DFT results

Task: estimate the LDA (VWN) result for cobalt monoaluminide (CoAl) (space group R$\bar{3}$m) ((0001)-plane biaxial strain: +2%, cell clamped out of plane).
Answer: total magnetic moment per atom 0.27 Bohr magnetons per atom

Task: estimate the PBE+D4 result for orthorhombic tridymite (silicon(IV) oxide) (space group C222$_{1}$) (+4.5% [010] uniaxial strain).
Answer: computed minimum vertical band gap 6.230 eV
Experiment gives unstrained SiO2 (P42/mnm) an optical gap of 8.75 eV (single crystal, 290 K, optical absorption threshold).

Task: estimate the PBE result for PtSnSe$_{4}$ (space group P2/m) (remark: doubtful).
Answer: electronic density of states near the Fermi level (within about 0.2 eV) 0.089 states/eV per atom

Task: estimate the r2SCAN result for AlNiF$_{5}$ (space group C2/m) ((001) in-plane biaxial strain of +1.6%).
Answer: largest on-site spin moment 1.803 μB

Task: estimate the PBE result for lonsdaleite (C) (space group P63/mmc) (+1% biaxial strain in the (0001) plane).
Answer: minimum optical phonon frequency ω$_{min}$ at the Γ point (imaginary modes negative) 523.1 cm⁻¹

Task: estimate the r2SCAN result for zirconium orthogermanate (ZrGeO$_{4}$) (space group P4/nbm).
Answer: electron effective mass 1.25 m_0

Task: estimate the SevenNet-0 (machine-learned potential) result for PdPtSi (space group F$\bar{4}$3m).
Answer: isotropic aggregate V$_{P}$ 4.490 km s⁻¹, transverse elastic wave velocity in the polycrystal 1.869 km s⁻¹ and Debye temperature from elastic wave velocities 251.1 K

Task: estimate the PBEsol result for GeSiN$_{2}$O (space group P2$_{1}$) ((001) in-plane biaxial strain of +1.2%) (remark: doubtful).
Answer: reciprocal of the direction-averaged inverse hole effective mass 5.898 m_0

Task: estimate the PBE+U result for CoV$_{2}$Cu$_{3}$O$_{6}$ (space group C2).
Answer: unit-cell edge length a 5.337 Å, unit-cell edge length b 9.161 Å, lattice constant c 6.026 Å and β (conventional cell) 107.0 deg

Q: What does PBE give for NiCo$_{2}$Ir (space group Pmmm) (+1.2% [010]/[001] shear strain) (remark: not the ground state)?
A: The electronic density of states near the Fermi level (within about 0.2 eV) is 1.560 states/eV per atom, the Fermi velocity averaged over the Fermi surface is 2.362 10⁵ m/s, the spin polarisation of the electronic states near the Fermi level is -27.20 %, the largest on-site spin moment is 1.550 μB, the strain energy per atom is 0.807 meV atom⁻¹ and the shearing stress is 1.800 GPa.

Q: What does PET-OMAD-S (machine-learned potential) give for chalcopyrite MgSiAs2 (space group I-42d)?
A: The shear modulus (VRH average) is 23.32 GPa, the aggregate Young's modulus Y (VRH) is 61.91 GPa, the second-order elastic constant C$_{11}$ is 89.62 GPa, the second-order elastic constant C$_{12}$ is 44.64 GPa, the second-order elastic constant C$_{13}$ is 52.71 GPa and the second-order elastic constant C$_{33}$ is 64.35 GPa.

Task: estimate the r2SCAN result for a sheet of SnSb2Te4.
Answer: ionisation energy 5.03 eV

Task: estimate the r2SCAN result for a sheet of MoS2.
Answer: workfunction 6.00 eV

Task: estimate the PBE+U result for Nb$_{2}$Zn$_{2}$Co$_{2}$O$_{9}$ (space group P$\bar{3}$c1).
Answer: unit-cell edge length a 5.252 Å and lattice constant c 14.34 Å

Task: estimate the MS2 result for titanium (Ti) (space group Fm$\bar{3}$m).
Answer: volume 17.2 Å3/atom
In experiments on Ti (P63/mmc), the volume is 17.66 Å³/atom (diffraction).

Task: estimate the PET-OMat-S (machine-learned potential) result for Al$_{2}$GaP$_{3}$ (space group Imm2) (at the lattice parameters of GaAl$_{2}$As$_{3}$).
Answer: shear modulus (VRH average) 43.36 GPa and aggregate Young's modulus Y (VRH) 98.01 GPa